Calculated properties

With r²SCAN+rVV10, we obtain for Be2Mg3Se2Te3 (space group #160) (-1% biaxial strain in the (0001) plane) a V/N of 25.8 Å³ per atom.

With DFT-PBEsol, we obtain for HgMg2ZnTe4 (space group #25) a V/N of 32.1 Å³ per atom.

Calculations on Nb3WCo2Si4 (space group #5) with optB86b-vdW yield a V/N of 13.9 Å³ per atom.

Calculations on AlW7 (space group P4/mmm) with PET-OMat-S (machine-learned potential) yield a V/N of 16.0 Å³ per atom.

Experimentally, C7H3IN4 (P21) at ambient pressure has a volume of 13.22 Å³/atom (100 K, diffraction). With PET-MAD-S 1.6+D3(BJ) (machine-learned potential), we obtain for C7H3IN4 (space group #4) (at 1.5 GPa) a V/N of 12.0 Å³ per atom.

Calculations on CuAgCdSiSe2Te2 (space group #1) with PET-MAD-S 1.6 (machine-learned potential) yield a V/N of 26.7 Å³ per atom.

With rev-vdW-DF2, we obtain for VB2F8 (space group #12) a V/N of 12.1 Å³ per atom.

Calculations on Ca5Au4Al (space group #123) with DFT-PBEsol yield a V/N of 23.2 Å³ per atom.

With DFT-r2SCAN, we obtain for Al5BN5P (space group #8) a V/N of 10.9 Å³ per atom.

With r²SCAN+rVV10, we obtain for CrTeBr (space group #160) a V/N of 26.8 Å³ per atom.

Calculations on MnPdN2 (space group I-42d) (-1.2% uniaxial strain along [100]) with PET-MAD-S 1.6 (machine-learned potential) yield a V/N of 11.1 Å³ per atom.

With SevenNet-0+D3(BJ) (machine-learned potential), we obtain for Zr2TiVS8 (space group #164) (at 2 GPa) a V/N of 18.6 Å³ per atom.

With rev-vdW-DF2, we obtain for CdPO2F (space group P21/m) a V/N of 14.3 Å³ per atom.

Calculations on Cd6S2Se3Te (space group #8) (+0.8% biaxial strain in the (001) plane) with DFT-PBEsol yield a V/N of 28.2 Å³ per atom.

With DFT-PBEsol, we obtain for Lu3ScO6 (space group #148) a V/N of 13.3 Å³ per atom.

Calculations on LaNiGa3 (space group #107) with DFT-PBEsol yield a V/N of 18.3 Å³ per atom.

Calculations on Co3PtPdNi7 (space group Fmmm) with EAM (force field) yield a V/N of 11.5 Å³ per atom.

With PET-OMAD-S+D3(BJ) (machine-learned potential), we obtain for TaNb2VN4 (space group #25) (+2% biaxial strain in the (001) plane) a V/N of 10.2 Å³ per atom.

Experiment gives unstrained CuCr2S4 (Fd-3m) a volume of 16.91 Å³/atom (diffraction). Calculations on CuCr2S4 (space group #141) (+1% biaxial strain in the (001) plane) with DFT-PBEsol yield a V/N of 16.4 Å³ per atom.

Calculations on ordered Ta0.5Nb0.5C (space group #6) with DFT-r2SCAN yield a V/N of 11.2 Å³ per atom.

With DFT-PBEsol, we obtain for Sr2CuSeO6 (space group #87) a V/N of 11.7 Å³ per atom.

With DFT-r2SCAN, we obtain for Mg2SnO4 (space group C2/m) (-0.75% uniaxial strain along [100]) a V/N of 11.4 Å³ per atom.

With DFT-PBEsol, we obtain for La4Y4SnGe3C2 (space group Amm2) a V/N of 25.7 Å³ per atom.

With HISS, we obtain for La4AsS7 (space group #115) a V/N of 22.7 Å³ per atom.